formula	symmetry	system	expt.	functional	remark	result
Zn2Si	Fm-3m, No. 225	-2% (001) biaxial strain	-	HSE12s	without LO-TO splitting	highest optical phonon frequency at Γ 244 cm-1
Ba2LaRuO6	R-3	+1% uniaxial strain along [11-20]	-	HSE06 hybrid DFT	not the ground state	magnetization M 0.30 μ_B/atom
MgLi2SnSe3Te	Cm, No. 8	-	-	DFT (PBEsol)	-	electron effective mass m* 0.20 m_0
Nb2RuNiSn2	I-42d, No. 122	-	-	DFT (PBEsol)	doubtful: the gap is so narrow that the bands may be inverted	orientationally averaged effective hole mass (harmonic average) 0.434 m_0
Ag3Cd	Pm-3m	on the lattice of Ag3In	-	HSE12	-	wavenumber of the lowest-lying optical phonon at the Brillouin zone centre (negative if imaginary) 97.35 cm-1
In5AlSb4As2	P3m1, No. 156	-	-	DFT (PBEsol)	-	bulk modulus K 47 GPa
Ag2Al2SSe3	C2, No. 5	-	-	OFR2	-	electron effective mass m* 0.17 m_0
Mo6CuAg	Pm-3, No. 200	-	-	DFT (PBEsol)	-	ΔHf 0.26 eV/atom
CaScNi2As2	P-3m1	on the lattice of CaYNi2As2	-	r2SCAN meta-GGA	-	density of electronic states g(E) within roughly 0.2 eV on either side of the Fermi level 0.510 states/eV per atom; unscreened plasma energy averaged over polarisation directions 3.457 eV; ab-plane unscreened plasma frequency 4.220 eV; Drude plasma frequency for light polarized along c 0.478 eV; (ρλ)_avg over directions 22.80 10⁻¹⁶ Ω m²; in-plane ρ0 × λ (⊥ c) 15.64 10⁻¹⁶ Ω m²
YRuIn5	P4/mmm	-	-	PET-MAD-S 1.6 (machine-learned potential)	without LO-TO splitting	highest optical phonon frequency at Γ 204 cm-1
Ga4BP5	R3m, No. 160	-	-	DFT-LDA	-	orientationally averaged effective hole mass (harmonic average) 0.223 m_0
NiPt5Co2	I4/mmm, No. 139	-	-	OFR2	doubtful: it includes the strain energy of another functional's geometry	energy relative to the composition-weighted average of Ni3Co and Pt3Co in their Pm-3m forms -10.55 meV atom⁻¹
ordered In0.5Al0.5S	P-1, No. 2	-	-	HSE06 hybrid DFT	-	calculated lowest direct bandgap 1.152 eV
Ga3AlP3Sb	Amm2, No. 38	-	-	MACE-MPA-0 (machine-learned potential)	-	average volume per atom 22.9 Å3/atom
Sr2LuPO6	Fm-3m	-	-	MS0	-	orientationally averaged effective hole mass (harmonic average) 1.565 m_0
MgTiIrGa	F-43m, No. 216	-	-	SCAN	-	ΔHf -0.74 eV/atom
Rb2V2Br5Cl	Amm2	-	-	HSE06 hybrid DFT	not the ground state	lattice parameter a 6.475 Å; b-axis lattice constant 7.503 Å; c 12.91 Å; density 3.748 g/cm3; mean distance to the closest neighbouring atom 2.815 Å
Pb3Sn3S4Se2	P3m1, No. 156	under uniaxial strain of +1% in the [0001] direction	-	r2SCAN meta-GGA	-	wavenumber of the lowest-lying optical phonon at the Brillouin zone centre (negative if imaginary) 16.78 cm-1
Na4Be4AsP3	Imm2, No. 44	-	-	DFT-LDA	-	calculated electronic band gap 1.13 eV
CaMg2Hg2	I4/mmm, No. 139	-	-	HSE06 hybrid DFT	-	calculated electronic band gap 0.00 eV
Cd3ZnS2Te2	P3m1, No. 156	at p = 3 GPa	-	r²SCANh	-	calculated electronic band gap 1.11 eV
MgSiO3	R3c, No. 161	at p = 3 GPa	MgSiO3 (Pbca) at ambient pressure: volume 10.41 Å³/atom (diffraction)	r2SCAN meta-GGA	-	average volume per atom 8.3 Å3/atom
V2NiSi2	Immm, No. 71	-	-	WC	-	density of electronic states g(E) within roughly 0.2 eV on either side of the Fermi level 0.514 states/eV per atom
Ba3SrAu2O4Br2	Cm, No. 8	-	-	DFT (PBEsol)	without LO-TO splitting	highest optical phonon frequency at Γ 590 cm-1
BiSbO3	Pna21	-	-	r²SCAN+D3(BJ)	-	average high-frequency dielectric constant 4.937; polarization-averaged long-wavelength refractive index 2.222
Ga3PAs2	Imm2, No. 44	using the Al3PAs2 cell parameters	-	HSE06 hybrid DFT	-	calculated electronic band gap 1.76 eV
SnGe4S2Te3	Cm, No. 8	-	-	DFT (PBEsol)	without LO-TO splitting	highest optical phonon frequency at Γ 249 cm-1
Sn5Ge4Si3	Cm, No. 8	-	-	N12	-	average volume per atom 26.5 Å3/atom
BaRhZn2	R-3m	-	-	r2SCAN meta-GGA	-	density of electronic states g(E) within roughly 0.2 eV on either side of the Fermi level 0.478 states/eV per atom
ZrTaSe2Te2	P3m1, No. 156	-	-	r²SCAN+rVV10	-	density of electronic states g(E) within roughly 0.2 eV on either side of the Fermi level 0.502 states/eV per atom
Al2PBi	I-42d, No. 122	under uniaxial strain of +1.5% in the [001] direction	-	PBEsol on HSE06 bands with spin–orbit coupling	-	μp (∥ stress, 300 K) 253.8 cm²/Vs
YHfZn2	P4/mmm, No. 123	-	-	r2SCAN meta-GGA	-	ΔHf -0.28 eV/atom